Simulation summary

At the GGA-PBEsol level, tetragonal CoAl4 (I4/m, #87) shows a calculated bandgap of 0.00 eV.
At the GGA-PBEsol level, B2 PdCu (Pm-3m, #221) (biaxially strained by -2.4% in the (001) plane) shows a calculated bandgap of 0.00 eV. In the lab, unstrained PdCu (Pm-3m) shows a band gap of 0 eV (metallic, no gap).